DFT results

Task: estimate the GW (G0W0 from PBE) result for In2GaAlS6 (P-6m2).
Answer: computed lowest direct bandgap 0.895 eV

Task: estimate the LDA result for 27R-CSi (under uniaxial strain of +2% in the [1-100] direction).
Answer: average electron effective mass 0.38 m_e
In experiments on unstrained CSi (α, P63mc), the electron mass is 0.6 m_e (averaged effective mass).

Task: estimate the PET-OMat-S (machine-learned potential) result for tetragonal AsBaCaLuO6 (P4_2/mmc) (+2% isotropic strain within the (001) plane).
Answer: mean atomic volume 13.5 Å³ per atom

Q: What does PBE give for orthorhombic GeNi3PdSi (Pmma)?
A: The E_f is -0.38 eV/atom.

Q: What does PET-OMat-S (machine-learned potential) give for Ti3MoAl8 (Imm2) (-3% uniaxial strain along [100], other dimensions held)?
A: The energy relative to the unstrained structure is 7.270 meV/atom and the uniaxial stress (tension positive) is -5.160 GPa.

Task: estimate the PBE result for monoclinic Ni3PtSi4 (Pm) (+1% isotropic strain within the (001) plane).
Answer: mean atomic volume 13.2 Å³ per atom

Q: What does PET-OMat-S (machine-learned potential) give for hexagonal AgK5Se3 (P-62m) (-0.75% isotropic strain within the (0001) plane)?
A: The mean atomic volume is 37.2 Å³ per atom.

Q: What does MACE-MPA-0+D3(BJ) (machine-learned potential) give for ZrTiO4 (I-4m2)?
A: The mean atomic volume is 13.2 Å³ per atom.

Task: estimate the MACE-MPA-0 (machine-learned potential) result for monoclinic ordered In0.5Ga0.5AlO3 (Cm).
Answer: mean atomic volume 11.1 Å³ per atom

Task: estimate the TPSS result for trigonal Al2NP (P3m1).
Answer: computed energy band gap 0.00 eV

Q: What does r2SCAN give for tetragonal Fe3MgSe4 (P-4m2) (ferromagnetic)?
A: The electronic density of states near the Fermi level (within about 0.4 eV) is 0.725 states/eV per atom, the spin polarisation near the Fermi level is -43.29 % and the largest local spin magnetic moment μ_spin is 3.331 μB.

Task: estimate the Buckingham (force field) result for trigonal O2Ti (P3_221) (+1.2% isotropic strain within the (11-20) plane).
Answer: mean atomic volume 21.5 Å³ per atom
Experiment gives unstrained O2Ti (P42/mnm) a volume of 10.39 Å³/atom (300 K, diffraction).

Task: estimate the PBE result for AlSb (F-43m).
Answer: K0 50 GPa
Measurements on it find a bulk modulus of 58.2 GPa (zincblende).

Task: estimate the PET-OMat-S+D3(BJ) (machine-learned potential) result for monoclinic InN5Sc3Y (Cm) (remark: without LO-TO splitting).
Answer: highest optical phonon frequency at Γ 596 1/cm

Task: estimate the HSE06@PBE result for Y3Ge6N11 (P4bm).
Answer: computed lowest direct bandgap 4.215 eV

Q: What does r2SCAN give for zincblende CdSe (remark: doubtful)?
A: The mean atomic volume is 28.9 Å³ per atom.
When CdSe (P63mc) is measured, the volume is 28.05 Å³/atom (diffraction).

Q: What does PBE give for modified spinel Mg2O4Si (uniaxial [001] strain of +1%, laterally clamped)?
A: The computed energy band gap is 4.65 eV.
Experiment gives unstrained Mg2O4Si (forsterite, Pnma) a band gap of 8.7 eV (300 K, normal-incidence specular reflectance).

Q: What does PBE+D2 give for orthorhombic ordered Sn0.25Si0.75 (Fmm2) (uniaxial [001] strain of +3%, laterally clamped)?
A: The computed energy band gap is 0.00 eV.

Task: estimate the PBE result for monoclinic ordered Ga1.5Al0.5O3 (Cm).
Answer: mean atomic volume 10.7 Å³ per atom

Q: What does rSCAN give for cubic In2O (Pn-3m)?
A: The electronic density of states near the Fermi level (within about 0.2 eV) is 0.416 states/eV per atom.

Q: What does PBEsol+D3(BJ) give for hexagonal AlBNP (P-6m2) (pressure: 1 GPa)?
A: The mean atomic volume is 13.9 Å³ per atom.

Q: What does PBEsol give for TiW (R3)?
A: The E_f is 0.05 eV/atom.

Task: estimate the PET-OMat-S (machine-learned potential) result for rhombohedral Br6GdNa3 (R3) (under uniaxial strain of +0.75% in the [0001] direction).
Answer: energy relative to the unstrained structure 0.105 meV/atom and uniaxial stress (tension positive) 0.137 GPa

Task: estimate the PBE result for zincblende Sn0.5Ge0.5.
Answer: K0 46 GPa

Task: estimate the r2SCAN result for orthorhombic AuInSn (Amm2) (under uniaxial strain of -2% in the [001] direction).
Answer: mean atomic volume 24.3 Å³ per atom

Q: What does HSE06@PBE give for rutile HfO2 (+3.6% isotropic strain within the (001) plane)?
A: The computed energy band gap is 5.55 eV.
In experiments on unstrained HfO2 (phase not stated), the band gap is 5.8 eV (approximate).

Task: estimate the PBEsol result for monoclinic ordered K0.5Rb0.5YCdAs2 (Cm) (+3% biaxial strain parallel to (001), zero out-of-plane strain).
Answer: harmonic mean of the directional hole effective masses 0.345 m_e, energy relative to the unstrained structure 13.69 meV/atom and average in-plane stress (tensile positive) 2.687 GPa

Q: What does PBEsol give for tetragonal Hf2O6Ti (I4/mmm) (pressure: 8 GPa)?
A: The unit-cell parameter a is 3.467 Å, the unit cell dimension c is 14.71 Å, the theoretical density is 9.410 g/cm3, the nearest-neighbor distance averaged over all atoms is 2.114 Å, the minimum first-shell coordination distance d_min of Ti is 2.095 Å and the distance from Ti to its farthest first-shell neighbor is 2.095 Å.

Q: What does LDA give for ZnSiSb2 (P3m1) (+3.6% uniaxial strain along [0001], other dimensions held)?
A: The electronic density of states near the Fermi level (within about 0.2 eV) is 0.295 states/eV per atom, the energy relative to the unstrained structure is 11.48 meV/atom and the uniaxial stress (tension positive) is 3.587 GPa.

Task: estimate the PBE result for cubic FeLuTe3 (Pm-3m) (using the LaFeTe3 cell parameters).
Answer: electronic density of states near the Fermi level (within about 0.2 eV) 1.276 states/eV per atom, spin polarisation near the Fermi level -49.65 % and largest local spin magnetic moment μ_spin 2.435 μB

Q: What does PBEsol give for trigonal ordered Ga0.5Al0.5Bi (P3m1) (under uniaxial strain of -1.5% in the [0001] direction)?
A: The average transverse strain is 0.326 %.

Q: What does PET-OMat-S (machine-learned potential) give for Fe2CoNi2 (I4mm) (remark: without LO-TO splitting)?
A: The highest optical phonon frequency at Γ is 245 1/cm.